{"compound": "BaCuSeF", "space_group": "P4/nmm, tetragonal", "method": "r2SCAN+D3(BJ)", "electron effective mass [m_e]": 0.42}
{"compound": "Pb3Ti2O5F4", "space_group": "I4/mmm, tetragonal", "system": "pressurized to 4 GPa", "method": "r2SCAN meta-GGA", "calculated smallest direct gap [eV]": 2.497}
{"compound": "ScSb3Se4Te2", "space_group": "Cm", "method": "rev-vdW-DF2", "electron effective mass [m_e]": 0.27}
{"compound": "Cu4Al3", "space_group": "R3, rhombohedral", "method": "HSE06 hybrid DFT", "remark": "doubtful", "energy relative to the Immm structure [meV/atom]": 43.12}
{"compound": "Mn4Fe2GeSi", "space_group": "P-4m2, tetragonal", "system": "biaxial ε_∥ = -1.2%, (001) plane", "method": "PBEsol+DMFT", "largest lasting moment of a d shell in the paramagnet [μB]": 2.422, "largest instantaneous moment of a d shell [μB]": 2.834}
{"compound": "AlNbC2", "space_group": "P4/mmm, tetragonal", "method": "MACE-MPA-0 (machine-learned potential)", "formation energy [eV/atom]": 0.02}
{"compound": "ZrW2MoSe3S5", "space_group": "Pm", "system": "+1% uniaxial strain along [100], other dimensions held", "method": "r2SCAN+D3(BJ)", "density of states within about 0.4 eV of the Fermi level [states/eV per atom]": 0.250, "energy relative to the unstrained cell [meV/atom]": 1.090, "uniaxial stress, positive in tension [GPa]": 1.890}
{"compound": "WIr5", "space_group": "Amm2, orthorhombic", "system": "biaxial ε_∥ = -1.2%, (100) plane", "method": "r2SCAN meta-GGA", "density of states within about 0.2 eV of the Fermi level [states/eV per atom]": 0.770, "energy relative to the unstrained cell [meV/atom]": 9.806, "mean in-plane stress, positive in tension [GPa]": -9.093}
{"compound": "Sn2TiO4", "space_group": "P42/mbc, tetragonal", "system": "+3% uniaxial deformation along [110], cell otherwise fixed", "method": "DD-RSH-CAM", "calculated smallest direct gap [eV]": 2.532, "experiment": "Sn2TiO4 (P42/mbc): optical gap 1.5 eV (roughly, the onset of the photovoltage, at an unstated temperature, by surface photovoltage spectroscopy, on a powder)"}
{"compound": "Co5Ag3", "space_group": "Pmm2, orthorhombic", "method": "r2SCAN meta-GGA", "volume [Å³/atom]": 13.6}
{"compound": "Sn2STe", "space_group": "Amm2, orthorhombic", "method": "DFT-LDA", "onset of strong absorption (10 per μm) [eV]": 0.739, "reflectance at 589 nm [%]": 57.94, "refractive index at 589 nm": 3.901, "extinction coefficient at 589 nm": 3.616, "refractive index at 193 nm": 1.073, "extinction coefficient at 193 nm": 1.735}
{"compound": "MgVN2", "space_group": "P63/mmc, hexagonal", "system": "in the MgMoN2 lattice", "method": "AM05", "density of states within about 0.2 eV of the Fermi level [states/eV per atom]": 0.427, "spin polarisation near the Fermi level [%]": -35.96, "largest spin moment on one atom [μB]": 0.585}
{"compound": "Zr4B3C", "space_group": "Pm-3m", "method": "MS2", "calculated band gap [eV]": 0.00}
{"compound": "Zn5Cu", "space_group": "P4/mmm, tetragonal", "system": "in the Ag5Cu lattice", "method": "DFT (PBEsol)", "mean distance to the nearest neighbour [Å]": 2.750, "mean distance from the Zn site to its 12 nearest neighbours [Å]": 2.837}
{"compound": "BaPbTeO6", "space_group": "P312, trigonal", "method": "r2SCAN meta-GGA", "bulk modulus [GPa]": 85}
{"compound": "Fe2B3", "space_group": "Cmcm, orthorhombic", "method": "DFT (PBEsol)", "magnetic moment [μB/atom]": 0.42}
{"compound": "Hg4STe3", "space_group": "R3m, rhombohedral", "method": "HSE06 hybrid DFT", "calculated band gap [eV]": 0.00}
{"compound": "Ba2Zr2N5", "space_group": "P4/mmm, tetragonal", "method": "SevenNet-0 (machine-learned potential)", "formation energy [eV/atom]": -0.73}
{"compound": "Ba2CuO2F2", "space_group": "I4/mmm, tetragonal", "method": "SevenNet-l3i5 (machine-learned potential)", "elastic constant C44 [GPa]": 25.37, "Poisson's ratio (Hill average)": 0.296, "longitudinal speed of sound in a polycrystal [km/s]": 4.599, "transverse speed of sound in a polycrystal [km/s]": 2.477, "elastic Debye temperature [K]": 323.1}
{"compound": "SrCoCuZn", "space_group": "R3m, rhombohedral", "method": "HSE12s", "density of states within about 0.2 eV of the Fermi level [states/eV per atom]": 0.462, "spin polarisation near the Fermi level [%]": -15.80, "largest spin moment on one atom [μB]": 2.035}
{"compound": "MnCoPd2Ni2", "space_group": "P2/m, monoclinic", "system": "uniaxially strained by -1.5% along [010]", "method": "DFT (PBEsol)", "magnetic moment [μB/atom]": 1.16}
{"compound": "Hf2N2O", "space_group": "C2/m, monoclinic", "system": "biaxial ε_∥ = +2%, (001) plane", "method": "PET-OMat-S+D3(BJ) (machine-learned potential)", "energy relative to the unstrained cell [meV/atom]": 11.31, "mean in-plane stress, positive in tension [GPa]": 7.513}
{"compound": "Mg4Zn3CdTe8", "space_group": "C2, monoclinic", "method": "DFT-LDA", "volume [Å³/atom]": 30.9}
{"compound": "Sn3Cd4SeTe6", "space_group": "C2/m, monoclinic", "method": "r2SCAN meta-GGA", "formation energy [eV/atom]": -0.37}